DFT results

1. Cu4Na2S3 (C2/m, no. 12), -2.4% biaxial strain parallel to (010): r2SCAN unit cell dimension a 15.59 Å, cell parameter along the b axis 3.853 Å, unit cell dimension c 9.953 Å, mass density 4.628 g cm⁻³, ⟨dNN⟩ 2.380 Å, minimum distance from Cu to its nearest neighbors 2.245 Å; vs experimental value: Cu4Na2S3 (C2/m): a = 15.63, b = 3.86, c = 10.33 Å (diffraction, on the paper's own axes); unstrained Cu4Na2S3 (Ag4K2S3 type, C2/m): density = 4.45 g/cm³ (single crystal, directly measured density)
2. Ir4ScSr (F-43m, no. 216), +3% biaxial strain parallel to (001): PBE near-Fermi-level density of states (DOS, window half-width ≈ 0.2 eV) 0.794 states/eV per atom